Simulation summary

| Crystal | Symmetry | System | Method | Result | expt. |
|---|---|---|---|---|---|
| BN | Fmm2 | +1.5% shear strain between [100] and [010] | GW (G0W0@HSE06) | calculated smallest direct gap 6.833 eV | BN (hexagonal (layered), P63/mmc): smallest direct gap 6.42 eV (film, 300 K, photocurrent excitation spectroscopy) |
| KTlS | P3m1 | - | PBEsol+D3(BJ) | B_0 24 GPa | - |
| Ag7P | Fm-3m | - | PET-MAD-S 1.6 (machine-learned potential) | B_0 87 GPa | - |
| Hf2MoIn | P4/mmm | - | PET-OMat-S (machine-learned potential) | formation energy per atom -0.22 eV per atom | - |